When W2IrRh5 (Amm2) is calculated with WC, the D(E) averaged from about 0.4 eV below to about 0.4 eV above EF is 0.690 states/eV per atom. We ran r²SCAN on GeSi2C2Sn (Pmm2) and found that its D(E) averaged from about 0.4 eV below to about 0.4 eV above EF is 0.151 states/eV per atom. We ran r²SCAN on Cu10Zn8InSn (I4/mmm) and found that its D(E) averaged from about 0.4 eV below to about 0.4 eV above EF is 0.212 states/eV per atom. When Ta2WGe3Si3 (C2) is calculated with rev-vdW-DF2, the D(E) averaged from about 0.4 eV below to about 0.4 eV above EF is 0.299 states/eV per atom. When RuCoNi6Si8 (Pm) is calculated with HSE12s, the D(E) averaged from about 0.4 eV below to about 0.4 eV above EF is 0.168 states/eV per atom. When Sn_Al in ScTiCu4GaAl (P4/mmm) (1 in 4) is calculated with GGA-PBEsol, the D(E) averaged from about 0.4 eV below to about 0.4 eV above EF is 0.324 states/eV per atom. We ran GGA-PBEsol on Nb3In (P4/mmm) and found that its D(E) averaged from about 0.4 eV below to about 0.4 eV above EF is 0.655 states/eV per atom. When neutral Y_Zn in Y3Zn2Ga (P4/mmm) (24-atom cell) is calculated with r2SCAN+D3(BJ), the D(E) averaged from about 0.4 eV below to about 0.4 eV above EF is 0.839 states/eV per atom. We ran HSE on Pd_Ge in CuAl2-type FeGe2 (1 in 16) and found that its D(E) averaged from about 0.4 eV below to about 0.4 eV above EF is 0.294 states/eV per atom, its spin polarization near the Fermi level is 1.46 %, its total spin moment per cell is 18.19 Bohr magnetons and its max. atomic spin moment ms is 2.798 Bohr magnetons. When TaMo3Se7Te (P3m1) is calculated with MS0, the D(E) averaged from about 0.4 eV below to about 0.4 eV above EF is 0.247 states/eV per atom. When Sb_Rh in L12 TaRh3 (1 in 24) is calculated with HSE, the D(E) averaged from about 0.4 eV below to about 0.4 eV above EF is 0.349 states/eV per atom. When Ce_Ta in hexagonal TaB2 (25% Ce) is calculated with r²SCAN, the D(E) averaged from about 0.4 eV below to about 0.4 eV above EF is 0.381 states/eV per atom. We ran GGA-PBEsol on Ti_V in V2W (I4/mmm) (1 in 18) and found that its D(E) averaged from about 0.4 eV below to about 0.4 eV above EF is 1.184 states/eV per atom. We ran GGA-PBEsol on neutral Sn_In in MnIn2SnO6 (R-3) (30-atom cell) (remark: not the ground state) and found that its D(E) averaged from about 0.4 eV below to about 0.4 eV above EF is 0.076 states/eV per atom, its spin polarization near the Fermi level is 15.29 %, its total spin moment per cell is 14.86 Bohr magnetons and its max. atomic spin moment ms is 4.214 Bohr magnetons. When Na_La in anti-ThCr2Si2-type La2BiO2 (1 in 10) is calculated with LDA, the D(E) averaged from about 0.4 eV below to about 0.4 eV above EF is 0.154 states/eV per atom. We ran r2SCAN+rVV10 on purple plague (AuAl2) (Fm-3m) and found that its D(E) averaged from about 0.4 eV below to about 0.4 eV above EF is 0.273 states/eV per atom. When Al substituting for Co in Mn2CoB2 (Cmmm) (1 in 6) is calculated with GGA-PBEsol, the D(E) averaged from about 0.4 eV below to about 0.4 eV above EF is 0.822 states/eV per atom, the spin polarization near the Fermi level is -0.66 %, the total spin moment per cell is 25.46 Bohr magnetons and the max. atomic spin moment ms is 1.695 Bohr magnetons. When neutral V_Ga (site 2 of 3) in La2Cu3Ga4Al (P-4m2) (30-atom cell) is calculated with MVS, the D(E) averaged from about 0.4 eV below to about 0.4 eV above EF is 0.473 states/eV per atom. When Fe_Rh in IrRhCo2 (I-4m2) (1 in 9) is calculated with r²SCAN, the D(E) averaged from about 0.4 eV below to about 0.4 eV above EF is 1.100 states/eV per atom, the spin polarization near the Fermi level is -25.94 %, the total spin moment per cell is 49.75 Bohr magnetons and the max. atomic spin moment ms is 3.167 Bohr magnetons. When N_C in ScZrSnC (P-6m2) (1 in 8) is calculated with r²SCAN, the D(E) averaged from about 0.4 eV below to about 0.4 eV above EF is 0.329 states/eV per atom. We ran GGA-PBEsol on neutral V_Ta in Ta2Ru3 (I4/mmm) (25-atom cell) (remark: doubtful: the average over energy may be far from the value at the Fermi level itself, and can even change the other way) and found that its D(E) averaged from about 0.4 eV below to about 0.4 eV above EF is 0.752 states/eV per atom. When neutral Si_Ir in SrIrSi (P4/nmm) (24-atom cell) is calculated with r²SCAN, the D(E) averaged from about 0.4 eV below to about 0.4 eV above EF is 0.471 states/eV per atom. When neutral S_Se (site 1 of 3) in TaW3S5Se3 (Cm) (24-atom cell) is calculated with r2SCAN+D3(BJ), the D(E) averaged from about 0.4 eV below to about 0.4 eV above EF is 0.237 states/eV per atom. We ran r2SCAN-L on Zn substituting for Pd in LaPdP (P63/mmc) (1 in 8) (remark: doubtful) and found that its D(E) averaged from about 0.4 eV below to about 0.4 eV above EF is 0.500 states/eV per atom. We ran r²SCAN on ZrTi2V3C6 (C2/m) and found that its D(E) averaged from about 0.4 eV below to about 0.4 eV above EF is 0.397 states/eV per atom. When Zr4Pt8S12AsSe11 (P3m1) is calculated with mBEEF, the D(E) averaged from about 0.4 eV below to about 0.4 eV above EF is 0.120 states/eV per atom. We ran r2SCAN+rVV10+SOC on neutral Al_Ga (next to 4 N) in Ga2Al4N5As (Cm) (24-atom cell) and found that its D(E) averaged from about 0.4 eV below to about 0.4 eV above EF is 0.030 states/eV per atom. When a neutral Co-on-Al antisite in FeCoNiAl (F-43m) (32-atom cell) is calculated with rMS-RPBEl, the D(E) averaged from about 0.4 eV below to about 0.4 eV above EF is 0.700 states/eV per atom, the spin polarization near the Fermi level is -52.50 % and the max. atomic spin moment ms is 2.981 Bohr magnetons. When In_Mg in Mg3RhPd2Ga3 (P-62m) (1 in 9) is calculated with TM, the D(E) averaged from about 0.4 eV below to about 0.4 eV above EF is 0.408 states/eV per atom. When neutral Ru_i in YRuSi (P4/nmm) (24-atom cell) is calculated with vdW-DF-cx, the D(E) averaged from about 0.4 eV below to about 0.4 eV above EF is 0.625 states/eV per atom. When V5S8 (C2/m) is calculated with LDA, the D(E) averaged from about 0.4 eV below to about 0.4 eV above EF is 0.674 states/eV per atom, the spin polarization near the Fermi level is 18.04 % and the max. atomic spin moment ms is 1.415 Bohr magnetons. Measurements on it find an ordered moment of 1.5 μB (for V, neutron diffraction). When CaPdIn4 (Cmcm) is calculated with r²SCAN, the D(E) averaged from about 0.4 eV below to about 0.4 eV above EF is 0.342 states/eV per atom.